- CsAu$_3$Te$_2$ (No. 164): r2SCAN+rVV10 atomic volume 33.3 Å³/atom
- FeCoPd$_4$ (No. 123): r²SCAN atomic volume 14.0 Å³/atom
- La$_4$TcCl$_5$ (No. 12): r2SCAN+rVV10 atomic volume 29.9 Å³/atom
- Zr$_2$CuAl$_8$ (No. 123): r²SCAN atomic volume 16.7 Å³/atom
- FePd$_8$Cu$_2$ (No. 12): r²SCAN atomic volume 14.2 Å³/atom
- Ca$_5$Pd$_2$Ag$_2$ (No. 64): r²SCAN atomic volume 26.3 Å³/atom
- KTeOF$_3$ (No. 86): r²SCAN atomic volume 16.7 Å³/atom; vs experimental value: volume 16.71 Å³/atom (diffraction)
- LaMg$_4$Ni$_2$ (No. 136): r²SCAN atomic volume 20.0 Å³/atom
- AcCoSeO$_6$ (No. 149): r2SCAN+U atomic volume 12.6 Å³/atom
- C$_8$H$_9$NO$_5$S (No. 2): r2SCAN+rVV10 atomic volume 9.4 Å³/atom; vs experimental value: volume 10.06 Å³/atom (130 K, diffraction)
- Nb$_2$FeCo$_3$ (No. 194): r²SCAN atomic volume 13.1 Å³/atom
- monoclinic Tl₂CeSe₃ (C2/m): r2SCAN+rVV10 atomic volume 30.3 Å³/atom
- KCu$_2$(SO$_4$)$_2$(OH)·H$_2$O (No. 8): r²SCAN atomic volume 10.6 Å³/atom
- glaserite-type Rb$_3$LuV$_2$O$_8$: r²SCAN atomic volume 17.1 Å³/atom
- NbV$_4$Ni$_4$P$_4$ (No. 87): r²SCAN atomic volume 12.1 Å³/atom
- BaSrAsCl (No. 160): r2SCAN+rVV10 atomic volume 33.2 Å³/atom
- Nd$_2$ONCl (No. 156): r²SCAN atomic volume 19.9 Å³/atom
- TaMo2 (I4/mmm): r²SCAN atomic volume 16.3 Å³/atom
- CeBN$_2$ (No. 2): r²SCAN atomic volume 12.3 Å³/atom; vs experimental value: volume 12.31 Å³/atom (diffraction)
- TlAlThS$_4$ (No. 11): r2SCAN+rVV10 atomic volume 25.3 Å³/atom
- AgCr$_5$S$_8$ (No. 11): r²SCAN atomic volume 18.2 Å³/atom
- Cs6Au5I (C2/m): r²SCAN atomic volume 50.0 Å³/atom
- ThAu (No. 63): r²SCAN atomic volume 26.4 Å³/atom
- Mg$_3$AuIn (No. 221): r²SCAN atomic volume 20.5 Å³/atom
- Ag$_5$GaBr$_8$ (No. 119): r2SCAN+rVV10 atomic volume 31.4 Å³/atom
- IrAuZn2 (Cmmm): r²SCAN atomic volume 14.4 Å³/atom
- NbRh$_8$ (No. 139): r²SCAN atomic volume 14.1 Å³/atom
- TlNiVBr6 (C2): r2SCAN+U+rVV10 atomic volume 30.0 Å³/atom
- BaMgZn (No. 189): r²SCAN atomic volume 31.0 Å³/atom
- AgIF$_6$ (No. 225): r²SCAN atomic volume 21.3 Å³/atom
- AsPSe$_3$ (No. 46): r2SCAN+rVV10 atomic volume 38.6 Å³/atom
- PtCuAl (No. 43): r²SCAN atomic volume 13.5 Å³/atom